DFT results

## Fe (Fm3̄m)
PBEsol results
remark: doubtful
single-crystal elastic constant C44: 269.8 GPa
Poisson's ratio (Voigt–Reuss–Hill average): 0.248
longitudinal wave speed cL in a polycrystal: 7.799 km/s
transverse elastic wave velocity in the polycrystal: 4.513 km/s
Debye temperature derived from elastic moduli: 696.0 K
lab value: Fe (Im-3m): longitudinal speed of sound 5957 m/s (293 K), transverse speed of sound 3224 m/s (293 K), Debye temperature 460 K (298 K, calorimetric, from heat capacity); Fe (α, bcc, Im-3m): Poisson's ratio 0.29

## HfSi₅N₈ (R3̄m)
PET-OMat-S (machine-learned potential) results
single-crystal elastic constant C44: 186.6 GPa

## NiRuSi₄ (P4/mmm)
PET-OMat-S (machine-learned potential) results
single-crystal elastic constant C44: 57.22 GPa
Poisson's ratio (Voigt–Reuss–Hill average): 0.365
longitudinal wave speed cL in a polycrystal: 6.352 km/s
transverse elastic wave velocity in the polycrystal: 2.930 km/s
Debye temperature derived from elastic moduli: 405.0 K

## InGa3Se3S (P3m1)
PET-OMAD-S+D3(BJ) (machine-learned potential) results
single-crystal elastic constant C44: 13.74 GPa
Poisson's ratio (Voigt–Reuss–Hill average): 0.264

## MgZnGe2O6 (R3), on the lattice of MgZnSn2O6
SevenNet-l3i5 (machine-learned potential) results
single-crystal elastic constant C44: 23.93 GPa
Poisson's ratio (Voigt–Reuss–Hill average): 0.200
longitudinal wave speed cL in a polycrystal: 4.631 km/s
transverse elastic wave velocity in the polycrystal: 2.836 km/s
Debye temperature derived from elastic moduli: 409.1 K

## MnSe2 (Fd-3m)
PBE results
single-crystal elastic constant C44: 17.81 GPa
maximum spin magnetic moment on a single atom: 2.921 Bohr magnetons
lab value: MnSe2 (cubic, Pa-3): ordered moment 5 μB (for Mn, 4.2 K)

## AlBNSb (P6̄m2)
rVV10 results
remark: doubtful: it relaxed to a cell whose proportions differ from the given one's by over 8%
single-crystal elastic constant C44: 9.18 GPa
Poisson's ratio (Voigt–Reuss–Hill average): 0.254

## ordered YSc₀.₅Ga₀.₅N₂ (I4/mmm)
SevenNet-l3i5 (machine-learned potential) results
single-crystal elastic constant C44: 102.3 GPa

## NbBiCs₄Cl₁₂ (R3̄m)
PET-OMat-S (machine-learned potential) results
single-crystal elastic constant C44: 1.91 GPa
Poisson's ratio (Voigt–Reuss–Hill average): 0.262
longitudinal wave speed cL in a polycrystal: 1.612 km/s
transverse elastic wave velocity in the polycrystal: 0.916 km/s
Debye temperature derived from elastic moduli: 90.80 K

## CsCl-type AlRu
LDA results
single-crystal elastic constant C44: 139.7 GPa
Poisson's ratio (Voigt–Reuss–Hill average): 0.280
longitudinal wave speed cL in a polycrystal: 6.908 km/s
transverse elastic wave velocity in the polycrystal: 3.821 km/s
Debye temperature derived from elastic moduli: 539.8 K
lab value: Poisson's ratio 0.28 (polycrystal, experimental column of Table 8)

## WTiLi₂O₆ (P4/m)
PET-MAD-S 1.6 (machine-learned potential) results
single-crystal elastic constant C44: 67.75 GPa

## HfZrN2 (P4/mmm)
PET-OMat-S (machine-learned potential) results
single-crystal elastic constant C44: 101.5 GPa
Poisson's ratio (Voigt–Reuss–Hill average): 0.274
longitudinal wave speed cL in a polycrystal: 6.371 km/s
transverse elastic wave velocity in the polycrystal: 3.555 km/s
Debye temperature derived from elastic moduli: 516.3 K

## Zn₂CdMg₃O₆ (P3m1)
SevenNet-l3i5 (machine-learned potential) results
single-crystal elastic constant C44: 32.99 GPa

## Ru₂BiScO₆ (R3)
MACE-MPA-0 (machine-learned potential) results
single-crystal elastic constant C44: 51.47 GPa
Poisson's ratio (Voigt–Reuss–Hill average): 0.399
longitudinal wave speed cL in a polycrystal: 5.455 km/s
transverse elastic wave velocity in the polycrystal: 2.241 km/s
Debye temperature derived from elastic moduli: 326.9 K

## Ti4NbN5 (R-3m)
PET-MAD-S 1.6 (machine-learned potential) results
single-crystal elastic constant C44: 185.9 GPa

## Ir
PBE results
single-crystal elastic constant C44: 270.3 GPa
Poisson's ratio (Voigt–Reuss–Hill average): 0.235
longitudinal wave speed cL in a polycrystal: 5.497 km/s
transverse elastic wave velocity in the polycrystal: 3.233 km/s
Debye temperature derived from elastic moduli: 438.7 K
lab value: C44 256 GPa (single crystal, 300 K), Poisson's ratio 0.26, longitudinal speed of sound 5.32 km/s (polycrystal), transverse speed of sound 3050 m/s (fcc), Debye temperature 420 K (calorimetric, fit of specific heat)